{"formula": "ScCu2InO4", "sg": "P-3m1", "case": "(0001) biaxial strain, ε = +1%", "xc": "HSE06", "computed bandgap [eV]": 2.1}
{"formula": "wurtzite SiGe", "sg": "P6_3mc", "case": "uniaxial [1-100] strain of -1.5%", "xc": "GW (G0W0@PBE)", "computed bandgap [eV]": 0.6, "experiment": "Si0.5Ge0.5 (alloy, amorphous): optical gap = 1.45 eV (film, hydrogenated a-Si,Ge:H, about 50 at.% Ge, glow discharge, Tauc plot)"}
{"formula": "Hf2NbTi3C6", "sg": "C2/m", "case": "-1.2% biaxial strain in the (001) plane", "xc": "PBE", "computed bandgap [eV]": 0.0}
{"formula": "tungsten triselenide", "sg": "P4/ncc", "xc": "PBE0@PBE", "computed bandgap [eV]": 1.5}
{"formula": "Ge3Si3N8", "sg": "R3", "case": "(0001) biaxial strain, ε = -1.2%", "xc": "HSE06@PBE", "computed bandgap [eV]": 4.5}
{"formula": "In3Ga5TeSe7", "sg": "Cm", "case": "(100) biaxial strain, ε = +1.6%", "xc": "PBE+D3(BJ)", "computed bandgap [eV]": 0.2}
{"formula": "W3S4Se2", "case": "nanosheet, in-plane strain: +2.4%, biaxial", "xc": "HSE06@PBE", "computed bandgap [eV]": 1.7}
{"formula": "BiTe", "sg": "Fm-3m", "case": "+1.5% biaxial strain in the (110) plane", "xc": "PBE", "computed bandgap [eV]": 0.0}
{"formula": "realgar (arsenic monosulfide)", "xc": "HSE06@PBE", "computed bandgap [eV]": 2.2, "experiment": "band gap = 2.4 eV (single crystal, photoconductivity threshold)"}
{"formula": "ZrO2", "sg": "Pca21", "case": "+2.4% uniaxial strain along [001], other dimensions held", "xc": "PBEsol", "computed bandgap [eV]": 3.7, "experiment": "unstrained ZrO2 (phase not stated): band gap = 5.8 eV"}
{"formula": "HfPtSi", "sg": "F-43m", "case": "uniaxial [001] strain of +3%", "xc": "HSE06@PBE", "computed bandgap [eV]": 1.4}
{"formula": "HfZr3O8", "sg": "Amm2", "case": "+2.25% uniaxial strain along [010]", "xc": "LDA", "computed bandgap [eV]": 3.9}